Formula & Space group & System & Method & Result & measured \\
\hline
Sc2Si2B & Cmmm, No. 65 & - & r²SCAN & calculated electronic band gap 0.00 eV & - \\
Mn3Pt & P63/mmc, No. 194 & - & r²SCAN & maximum local magnetic moment 3.95 μ_B; saturation magnetic polarisation Js 0.73 T; Fermi-level spin polarization magnitude 22 %; energy gain of the FM state over the most stable alternative spin configuration -209 meV per magnetic atom & Mn3Pt (Pm-3m): ordered moment 3 μB (for Mn, 77 K, neutron powder diffraction) \\
Rb2ZrTe3 & Cmcm, No. 63 & - & GGA-PBE & net spin moment 0.00 μ_B/atom & - \\
CaGa3N3 & R3m, No. 160 & - & HSE & calculated electronic band gap 2.46 eV & - \\
Sr9Ca4 & I4/m, No. 87 & spin-restricted & GGA-PBE & enthalpy of formation 0.02 eV/atom & - \\
anticotunnite dilithium sulfide & - & - & HSE & calculated electronic band gap 4.91 eV & - \\
LiCuS & F-43m, No. 216 & - & r²SCAN & volume per atom 14.1 Å³ per atom & - \\
GeBrCl & Cmc21, No. 36 & - & rev-vdW-DF2 & net spin moment 0.00 μ_B/atom & - \\